Calculated properties

Compound, Symmetry, System, Method, Remark, Result, experiment
orthorhombic Ag2CaGeS4, No. 23, -, v2-sregTM, -, electron effective mass 0.27 m_e, -
tetragonal SnCs2Cl4IBr, No. 107, -, r²SCAN, -, formation energy -1.66 eV/atom, -
cubic SnZrBa2O6, No. 225, at 2 GPa, MS-B86bl, -, volume 14.6 Å³/atom, -
monoclinic Ga2Cu3, No. 12, -, r²SCAN, -, lowest optical phonon at the zone centre (negative if imaginary) 120.1 cm⁻¹, -
NaLi3O2, Pn-3m, -, PBEsol+D3(BJ), -, calculated band gap 3.98 eV, -
tetragonal LiNaKAsS4, No. 82, -, PBEsol, -, longitudinal speed of sound in a polycrystal 4.193 km/s; transverse speed of sound in a polycrystal 2.253 km/s; elastic Debye temperature 262.1 K, -
tetragonal In2SSe2, No. 109, -, PET-OMat-S (machine-learned potential), without LO-TO splitting, highest zone-center phonon 328 cm-1, -
orthorhombic SnCaBaO4, No. 63, on the lattice of BaSrSnO4, TASK, -, calculated band gap 4.15 eV, -
tetragonal GeSi4C4Sn, No. 82, -, revM06, -, calculated smallest direct gap 3.295 eV, -
rhombohedral Sc2TeS, No. 166, on the lattice of Y2TeS, PBEsol, doubtful, resistivity at 300 K 96.7 μΩ cm, -
monoclinic AcSr2NaTe2Se2, No. 10, -, optB86b-vdW, -, calculated band gap 1.36 eV, -
tetragonal InCu2Co, No. 123, on the lattice of PdCu2In, HSE06, -, magnetic moment 0.49 μB/atom, -
InGa6P7, I-4m2, -, LDA, -, calculated smallest direct gap 1.283 eV, -
orthorhombic Sb2Ga2PAs3, No. 25, -, PBEsol, without LO-TO splitting, highest zone-center phonon 307 cm-1, -
KMgPCl6, P312, +1.2% biaxial strain in the (10-10) plane, vdW-DF3-opt1, -, "energy relative to the unstrained cell 0.737 meV/atom; mean in-plane stress, positive in tension 0.375 GPa", -
Hg3SSe2, C2/c, -, r²SCAN, without LO-TO splitting, highest zone-center phonon 332 cm-1, -
monoclinic Ga2AlAg3O6, No. 12, +1% uniaxial strain along [001], PBEsol, -, lowest optical phonon at the zone centre (negative if imaginary) 87.22 cm⁻¹, -
Ti7MnGe4, C2/m, -, PET-OMat-S (machine-learned potential), -, bulk modulus 141 GPa, -
tetragonal Ni2ScP2, No. 139, -, PET-OMat-S (machine-learned potential), -, bulk modulus 157 GPa, -
orthorhombic Mg4CdSe4Te, No. 44, -, HSE06, -, electron effective mass 0.19 m_e, -
rhombohedral PtCa2Se, No. 166, -, vdW-DF-cx, -, formation energy -1.36 eV/atom, -
hexagonal ZnTe, No. 181, -1.2% biaxial strain in the (11-20) plane, WC, without LO-TO splitting, highest zone-center phonon 227 cm-1, "unstrained ZnTe (zinc blende, F-43m): highest zone-centre phonon 177 cm⁻¹ (single crystal, 300 K, off-resonance Raman)"
tetragonal SnCuCa2N, No. 123, -, MACE-MPA-0 (machine-learned potential), -, elastic constant C44 34.59 GPa; Poisson's ratio (Hill average) 0.260; longitudinal speed of sound in a polycrystal 4.433 km/s; transverse speed of sound in a polycrystal 2.525 km/s; elastic Debye temperature 305.0 K, -
tetragonal In2Sr4CaBaO2, No. 139, +3.38% shear strain between [001] and [100], HSE06, without LO-TO splitting, highest zone-center phonon 303 cm-1, -